DFT results

Calculations on the (110) surface of Bi2O3 in Cmcm with G0W0@r²SCAN, with the vacuum from r²SCAN yield an ionisation energy by G0W0 of 6.40 eV and an electron affinity by G0W0 of 2.84 eV.
With r2SCAN meta-GGA, we obtain for the (010) surface of Co4Sc3Cr2V3O16 in P21 a surface energy of 1.33 J/m².
As measured, BiAsO4 (I41/a) has a volume of 12.58 Å³/atom (diffraction). Calculations on beta-bismuth(III) arsenate with r²SCAN+rVV10 yield a volume of 12.5 Å³ per atom.
With r2SCAN meta-GGA, we obtain for TmHfN2 in R-3m (remark: 4f moments left out) a net moment of 0.00 μB per atom.
With r2SCAN meta-GGA, we obtain for Ca2Hf3C3O2 in I4/mmm a calculated band gap of 0.00 eV.
Calculations on Cd2Cr3IrS8 in Pmma with r2SCAN meta-GGA yield a bulk modulus of 95 GPa.
With r²SCAN+DMFT at 600 K with a fixed double counting, paramagnetic, we obtain for ScFeP in Pnma (double counting: fixed, kelvin: 600) a paramagnet's gap by DMFT of 0.0 eV.
With HSE06 hybrid DFT, we obtain for LuCuI4 in P-3 a calculated band gap of 2.85 eV.